[HSE03] Pb2SSe in P4/nmm, #129, (100) face, 13.0 Å slab: calculated smallest direct gap = 1.399 eV; vs expt.: bulk PbS0.5Se0.5 (alloy, Fm-3m): band gap = 0.33 eV (300 K)
[DFT (r2SCAN)] calcium zirconium lead oxide Ca2ZrPbO6 in R3, #146: static permittivity = 18
[hybrid DFT (HSE06)] La8SiSb5Bi2 in Ibam, close pair: density of states within about 0.4 eV of the Fermi level = 0.367 states/eV per atom
[PET-MAD-S 1.6 (machine-learned potential)] Ti-Nb compound TiNb4 in C2/m, #12, (100) face, 20.2 Å slab: surface energy = 2.6 J/m2
[DFT (r2SCAN)] W3Mo2Ge2Si8 in C2/m, #12, (110) face, 7.8 Å slab: surface energy = 2.4 J/m2
[hybrid DFT (HSE06)] Ga3Al3PSb5 in Pmm2, neutral Sb vacancy (site 3 of 5), 24-atom cell, from the pure elements (remark: doubtful: it includes the strain energy of another functional's geometry): defect formation energy = 3.2 eV
[PET-MAD-S 1.6 (machine-learned potential)] copper silver vanadium oxide CuAg3V4O12 in Immm, #71: elastic Debye temperature = 605.2 K
[r2SCAN+rVV10] CaMn2As2 in P-3m1, Se substituting for As, 1 in 12 (remark: doubtful): net spin moment of the cell = 0.298 μB, largest spin moment on one atom = 4.220 μB